Computed values

| crystal | symmetry | system | measured | method | remark | εs |
|---|---|---|---|---|---|---|
| NaLiSe | P4/nmm, #129 | - | - | DFT-PBEsol | - | 10.1 |
| BiNbO₄ | P1̄, #2 | - | BiNbO4 (Pnna): static permittivity = 42 (with 0.75 wt% of V₂O₅ added, by microwave dielectric measurement, on a polycrystal over 94% dense) | DFT-PBEsol | - | 50.1 |
| LaAuS₂ | C2/m, #12 | - | - | DFT-PBEsol | - | 14.2 |
| Sr2CaI6 | P-62m | - | - | DFT-PBEsol | - | 14.2 |
| cubic CeO₂ | - | +4.5% shear strain between [001] and [110] | unstrained CeO2 (Fm-3m): static permittivity = 23 (microwave dielectric resonator) | DFT-PBEsol | - | 27.9 |
| ordered Si₀.₅Ge₀.₅ | P2₁, #4 | -3% uniaxial strain along [100], other dimensions held | - | DFT-PBEsol | - | 29.8 |
| CdZrPbO₅ | P1̄, #2 | - | - | DFT-r2SCAN | - | 32.0 |
| Ga₂AlBP₄ | Amm2, #38 | -4.5% uniaxial strain along [010], other dimensions held | - | DFT-PBEsol | doubtful | 12.0 |
| InSbS3 | Pnma | - | - | DFT-PBEsol | - | 29.6 |
| Be3Zn5S5Se3 | P3m1 | - | - | DFT-r2SCAN | - | 8.7 |
| Sc₂InAlN₄ | Cmmm, #65 | - | - | DFT-PBEsol | doubtful | 46.4 |
| Ba₂ScNaO₄ | P4/mmm, #123 | - | - | r2SCAN+D3(BJ)-ATM | doubtful | 26.8 |
| Cd2GeSiN4 | I-4 | on the lattice of Zn2GeSiN4 | - | DFT-PBEsol | - | 9.2 |
| Mg₃SSeTe | Imm2, #44 | - | - | DFT-PBEsol | - | 7.6 |
| CsKOsO4 | I-4 | - | - | DFT-r2SCAN | - | 4.7 |
| LiTiPdGa | F-43m | - | - | SOGGA | - | 29.9 |
| Tl₂PdCl₃Br | Amm2, #38 | +0.8% uniaxial strain along [001] | - | DFT-r2SCAN | - | 11.8 |
| Ba₄Se₂BrCl₃ | Cm, #8 | on the lattice of Sr4Se2BrCl3 | - | DFT-r2SCAN | - | 7.7 |
| In₂GaAuO₆ | P1̄, #2 | - | - | DFT-PBEsol | - | 16.2 |
| CaO | - | +1.6% biaxial strain in the (111) plane | unstrained CaO (NaCl type, Fm-3m): static permittivity = 12 | N12 | - | 17.8 |
| BaSn2O3 | C2/c | +0.75% shear strain between [001] and [010] | - | DFT-PBEsol | - | 18.3 |
| CdScAsS | R3m, #160 | - | - | DFT-PBEsol | doubtful: it relaxed to a cell whose proportions differ from the given one's by over 8% | 12.3 |
| CsKSe | R-3m | - | - | DFT-r2SCAN | - | 6.2 |
| Cs₂Rb₂IBr₃ | Cm, #8 | - | - | DFT-PBEsol | - | 5.6 |
| Al₂Ga₂TiO₈ | C2/m, #12 | - | - | DFT-PBEsol | - | 34.7 |
| KLiO | Cmce, #64 | +1.5% shear strain between [100] and [010] | - | DFT-PBEsol | - | 10.5 |
| B1 AlN | - | -3% biaxial strain in the (110) plane | unstrained AlN (P63mc): static permittivity = 8.9 | DFT-PBEsol | - | 15.6 |
| Li₃BrICl | Cc, #9 | - | - | DFT-PBEsol | - | 5.0 |
| lithium niobite (LiNbO₂) | - | +2% biaxial strain in the (10-10) plane, other dimensions held | - | DFT-PBEsol | - | 17.0 |
| wolframite-type GaTaO₄ | P2/c, #13 | -1% uniaxial strain along [100] | - | DFT-r2SCAN | - | 21.2 |
| AgCu₂PS₄ | Pmn2₁, #31 | -0.8% biaxial strain in the (001) plane | - | DFT-PBEsol | doubtful | 10.8 |
| MgGa₂Se₃Te | P1, #1 | -0.75% uniaxial strain along [010] | - | DFT-r2SCAN | - | 9.2 |